Calculated properties

ordered AlP$_{0.75}$As$_{0.25}$ (space group P-4m2) by SevenNet-l3i5 (machine-learned potential) => bulk modulus 83 GPa
Hf4C3N (space group Pm-3m) by DFT (r2SCAN) => formation energy -1.45 eV/atom
Ca2CoNi6P4 (space group Pmn21) by DFT-PBE => lattice constant a 3.685 Å, lattice constant b 9.150 Å, lattice constant c 10.31 Å
nickel disilicide (space group Fm-3m), +1% strain applied along the [111] axis by DFT (LDA) (remark: without LO-TO splitting) => highest zone-center phonon frequency 343 cm-1
Pt$_{3}$PdSi$_{4}$ (space group Pm), +2.4% (100) biaxial strain by DFT-PBEsol => density of states within about 0.2 eV of the Fermi level 0.258 states/eV per atom, energy relative to the unstrained cell 15.45 meV/atom, mean in-plane stress, positive in tension 6.659 GPa
cubic STO (space group Pm-3m) by rigid-ion Morse (force field) => volume 12.1 Å³/atom; vs lab value: volume = 11.91 Å³/atom (diffraction)
HfVO$_{4}$ (space group Pc) by MACE-MPA-0 (machine-learned potential) => lowest optical phonon at the zone centre (negative if imaginary) 51.44 cm⁻¹
HgHfCO (space group P3m1) by optB88-vdW => volume 17.2 Å³/atom
hafnium ditelluride (space group Fd-3m) by DFT-PBEsol => volume 29.6 Å³/atom
GaAl$_{2}$As$_{3}$ (space group Cm), Cm ordered phase, 44% dissimilar pairs by DFT (r2SCAN) => formation energy -0.57 eV/atom
MgSnSiO$_{5}$ (space group Amm2), +1.6% strain applied along the [001] axis by r2SCAN+SOC => volume 11.1 Å³/atom
B$_{2}$Al$_{2}$N$_{3}$P (space group Pm) by WC (remark: doubtful: it includes the strain energy of another functional's geometry) => formation energy -0.84 eV/atom
Zn$_{2}$HfPbO$_{6}$ (space group R3) by DFT-PBEsol => mean electron effective mass 0.28 m_e
TiTaFe2 (space group Fm-3m) by DFT-PBEsol => volume 13.1 Å³/atom
C15 NbCr2 (space group Fd-3m), +2% biaxial strain in the (111) plane, other dimensions held by DFT-PBEsol => density of states within about 0.2 eV of the Fermi level 1.100 states/eV per atom, energy relative to the unstrained cell 18.03 meV/atom, mean in-plane stress, positive in tension 10.13 GPa
VNbC$_{2}$ (space group P-6m2) by MS2 => volume 10.0 Å³/atom
MoCrS$_{2}$Se$_{2}$ (space group P3m1), -2.4% (0001) biaxial strain by rev-vdW-DF2 => lattice constant a 3.107 Å, lattice constant c 12.88 Å, density 5.706 g/cm³, mean distance to the nearest neighbour 2.382 Å, shortest distance from Mo to its first shell of neighbours 2.389 Å, longest distance from Mo to its first shell of neighbours 2.514 Å
LaNiAl (space group P-62m) by DFT-PBE => volume 20.3 Å³/atom
2H-silicon carbide, initialized in the wurtzite phase by LAK (remark: doubtful: it includes the strain energy of another functional's geometry) => formation energy -0.30 eV/atom; vs lab value: SiC (phase not stated): formation enthalpy = -65.3 kJ/mol, or -0.338 eV/atom (298 K, marked uncertain)
nickel niobate (space group P-1), fixed NiV$_{2}$O$_{6}$ cell by hybrid DFT (HSE06) => calculated band gap 3.10 eV; vs lab value: unstrained NiNb2O6 (columbite-type orthorhombic, Pbcn): band gap = 2.2 eV
K6NbAsSe8 (space group R3) by DFT-PBE => volume 33.5 Å³/atom
SnPtS4, sheet by DFT-PBEsol => ionization energy 6.07 eV
Ga5Al3As4Sb4 (space group Cm) by SevenNet-l3i5 (machine-learned potential) (remark: without LO-TO splitting) => highest zone-center phonon frequency 313 cm-1
Ba$_{3}$NP (space group Pm-3m) by revTPSS => volume 31.8 Å³/atom
LaBiAl2O6 (space group R32), -1.5% biaxial strain in the (0001) plane by DFT-PBE => strain normal to the (0001) plane 0.747 %
wurtzite indium antimonide by DFT-PBE => lattice constant a 4.674 Å, lattice constant c 7.692 Å, density 5.398 g/cm³, mean distance to the nearest neighbour 2.867 Å; vs lab value: InSb (P63mc): a = 4.571, c = 7.522 Å (nanostructure, X-ray diffraction); InSb (zincblende, F-43m): density = 5.8 g/cm³ (300 K)
cubic perovskite yttrium orthoaluminate (space group Pm-3m) by DFT-PBE => mean electron effective mass 0.46 m_e
Co$_{2}$PdSi$_{6}$ (space group P-3m1) by DFT-PBE => density 5.222 g/cm³, mean distance to the nearest neighbour 2.311 Å, lattice constant a 3.852 Å, lattice constant c 9.721 Å, mean distance from the Pd site to its 8 nearest neighbours 2.493 Å
MgZn2S2Se (space group P3m1) by DFT-PBEsol => lowest optical phonon at the zone centre (negative if imaginary) 49.86 cm⁻¹, mean electronic relative permittivity 5.734, long-wavelength refractive index (mean over directions) 2.395
V6SnSb (space group Pm-3), +2% biaxial strain in the (110) plane, other dimensions held by DFT-PBE => mean distance to the nearest neighbour 2.539 Å, shortest distance from V to its first shell of neighbours 2.429 Å, longest distance from V to its first shell of neighbours 3.104 Å
thorium disulfide (space group Pnma), fixed ThSe$_{2}$ cell by SevenNet-0 (machine-learned potential) (remark: without LO-TO splitting) => highest zone-center phonon frequency 287 cm-1
MgZnO2 (space group Pmn21), -1.5% uniaxial strain along [001] by PBE+D3(BJ) => energy relative to the unstrained cell 0.937 meV/atom, uniaxial stress, positive in tension -1.647 GPa